[DFT-PBE] 4H-Ge: volume per atom = 23.9 Å³ per atom; vs measured: Ge (Fd-3m): volume = 22.64 Å³/atom (298 K, diffraction)
[PET-OMat-S (machine-learned potential)] Cs3K2Cl5 (cesium potassium chloride) (space group #123): volume per atom = 33.7 Å³ per atom
[DFT-PBE] GeSiO4 (space group #4): volume per atom = 15.4 Å³ per atom
[PET-OMat-S (machine-learned potential)] β-FeB (space group #62): volume per atom = 8.0 Å³ per atom; vs measured: volume = 8.23 Å³/atom (300 K, diffraction)
[DFT-PBE] CoNiCu (space group P3m1): volume per atom = 11.2 Å³ per atom
[PBEsol+D3(BJ)] Ca4TeSe3 (space group Pm-3m): volume per atom = 25.9 Å³ per atom
[DFT (LDA)] Al4AsN3 (space group Pm-3m): volume per atom = 10.7 Å³ per atom
[PET-MAD-S 1.6 (machine-learned potential)] TiVSi4 (titanium vanadium silicide) (space group #22): volume per atom = 13.1 Å³ per atom
[PET-OMat-S (machine-learned potential)] SiC3 (space group #9): volume per atom = 7.5 Å³ per atom
[MACE-MPA-0 (machine-learned potential)] SrAl2Si2 (strontium aluminum silicide) (space group #164): volume per atom = 22.6 Å³ per atom
[DFT-PBE] Sc2SeTe2 (space group #187): volume per atom = 30.7 Å³ per atom
[PET-MAD-S 1.6 (machine-learned potential)] In2Ga2AsN3 (space group #6): volume per atom = 15.8 Å³ per atom